GeSi2N4 in Pm, +1% biaxial strain in the (100) plane | PET-OMat-S (machine-learned potential) | V/N: 11.4 Å³/atom
Fe3CoPtNi in P4mm | MACE-MPA-0 (machine-learned potential) | G_Hill: 73.19 GPa | Hill Young's modulus EH: 193.8 GPa | elastic stiffness c11: 295.0 GPa | elastic stiffness c12: 74.07 GPa | elastic stiffness c13: 170.5 GPa | elastic stiffness c33: 239.4 GPa
rhombohedral zinc silicon nitride in R3m, rhombohedral | PBE+D3 | CBM effective mass: 0.22 m0
orthorhombic ordered Sn0.25Ge0.25Si0.5O2 in Pmmm, orthorhombic | DFT (r2SCAN) (remark: doubtful: it includes the strain energy of another functional's geometry) | E_form: -2.29 eV/atom
rhombohedral NaAsSe2 in R-3m, rhombohedral | PBEsol+D3(BJ) | V/N: 21.5 Å³/atom [lab value: NaAsSe2 (Pc): volume 25.47 Å³/atom (100 K, diffraction)]
cubic ordered CdS0.75Se0.25 in P-43m, cubic, -2% [110] uniaxial strain | GLLB-SC | CBM effective mass: 0.14 m0
rhombohedral Li2SbAsO6 in R-3, rhombohedral, ordered R-3 structure with 100% unlike-atom pairs | SCAN | V/N: 10.4 Å³/atom
tetragonal SrY2Si2 in P4mm, tetragonal, -2% [001] uniaxial strain | DFT-PBE | cell parameter a: 5.218 Å | cell parameter along the c axis: 6.717 Å | theoretical density: 2.921 g/cc | mean distance to the closest neighbouring atom: 2.858 Å | shortest bond length from Si to its first coordination sphere: 2.769 Å | d_max from Si to its first coordination shell: 3.012 Å
tetragonal Lu2CH2 in I-4m2, tetragonal | DFT-PBEsol | CBM effective mass: 1.62 m0
rhombohedral Mg4GaSb in R-3m, rhombohedral | DFT-PBEsol | E_form: -0.22 eV/atom
monoclinic VW2CN2 in Cm, monoclinic | DFT-PBE | V/N: 9.8 Å³/atom
tetragonal ordered Rb0.6Na0.4Br in I4/mmm, tetragonal, (001) plane strained biaxially by +4.5% | DFT-PBE | E_strain: 12.42 meV per atom | average in-plane stress (σxx + σyy)/2 (tensile > 0): 1.023 GPa
rhombohedral palladium in R-3m, rhombohedral | GFN1-xTB (tight binding) (remark: without LO-TO splitting) | highest-frequency Γ mode without LO–TO splitting: 164 cm^-1
hexagonal antiperovskite SbBa3N | DFT-PBEsol | V/N: 31.7 Å³/atom
orthorhombic nickel monosilicide in Pmmn, orthorhombic | DFT (r2SCAN) | D(E) averaged from about 0.2 eV below to about 0.2 eV above EF: 0.257 states/eV per atom | mean Fermi velocity ⟨vF⟩: 6.107 10⁵ m/s
rhombohedral WSSe in R3m, rhombohedral, +1.5% biaxial strain parallel to (0001), zero out-of-plane strain | SevenNet-l3i5+D3(BJ) (machine-learned potential) | lowest optical-branch frequency at the BZ center (negative for an imaginary mode): 160.4 cm^-1
trigonal ordered Ge0.625Sn0.375 in P3m1, trigonal, -2.4% [0001] uniaxial strain | DFT-PBE | uniaxial stress (tension positive): -2.536 GPa
L12 Pt3Ga in Pm-3m, cubic, using the Pt3Al cell parameters | PET-MAD-S 1.6 (machine-learned potential) | longitudinal acoustic velocity (polycrystalline average): 4.171 km/s | polycrystalline transverse sound velocity: 1.964 km/s | Debye temperature derived from elastic moduli: 268.1 K
trigonal ordered BiTe0.5Se0.5 in P3m1, trigonal | r2SCAN+rVV10 | V/N: 32.4 Å³/atom
tetragonal Cs2SiCl2F4 in I4/mmm, tetragonal, (110) plane strained biaxially by +1% | DFT (r2SCAN) | cell parameter a: 6.952 Å | cell parameter along the c axis: 8.470 Å | theoretical density: 3.576 g/cc | mean distance to the closest neighbouring atom: 2.178 Å | shortest bond length from Si to its first coordination sphere: 1.683 Å | d_max from Si to its first coordination shell: 1.686 Å
NiSi2 in Fm-3m, -1.5% biaxial strain in the (111) plane | DFT-PBEsol | V/N: 12.8 Å³/atom [lab value: unstrained NiSi2 (Fm-3m): volume 13.17 Å³/atom (diffraction)]
Ba2ZrNbO6 in P4/mmm | DFT-PBE | theoretical density: 6.325 g/cc | mean distance to the closest neighbouring atom: 2.244 Å | cell parameter a: 4.173 Å | cell parameter along the c axis: 8.364 Å | mean distance between the niobium site and the 6 closest atoms: 2.072 Å
tetragonal Ga2AlP3 in I-4m2, tetragonal, under 2 GPa pressure | DFT-PBE (remark: without LO-TO splitting) | highest-frequency Γ mode without LO–TO splitting: 446 cm^-1
Fe2RuPd2Ni3 in Pmm2, -1.5% biaxial strain in the (010) plane | PW91 | D(E) averaged from about 0.2 eV below to about 0.2 eV above EF: 0.949 states/eV per atom | spin polarization near EF: -11.80 % | maximum local spin moment: 3.065 Bohr magnetons
rhombohedral Al4C3 in R-3m, +3% biaxial strain in the (0001) plane | vdW-DF | calculated smallest direct gap: 2.123 eV
tetragonal copper(II) iodide in P4/mmm, tetragonal | r2SCAN+D4 (remark: doubtful: it includes the strain energy of another functional's geometry) | E_form: -0.10 eV/atom
2H-tantalum disulfide | PBE+D3(BJ) | D(E) averaged from about 0.2 eV below to about 0.2 eV above EF: 0.746 states/eV per atom
monoclinic ordered Ga1.5Al0.5O3 in Cm, monoclinic, (001) plane strained biaxially by +0.8% | GFN1-xTB (tight binding) | V/N: 11.2 Å³/atom
rhombohedral ordered Mg0.5Cd0.5SnO3 in R3, rhombohedral, (0001) plane strained biaxially by -2% | DFT-PBE | hole effective mass (harmonic mean over directions): 2.066 m0 | average in-plane stress (σxx + σyy)/2 (tensile > 0): -6.617 GPa
rhombohedral TiMo2Si2C5 in R3m, rhombohedral, +4.5% [1-100] uniaxial strain | DFT-PBE | mean strain normal to the load axis: -1.202 %
RbLiO in P63/mmc | HSEsol | calculated smallest direct gap: 4.159 eV
chalcopyrite copper gallium diselenide in I-42d, tetragonal | PBE0 | calculated bandgap: 1.97 eV [lab value: band gap 1.68 eV (chalcopyrite, 300 K)]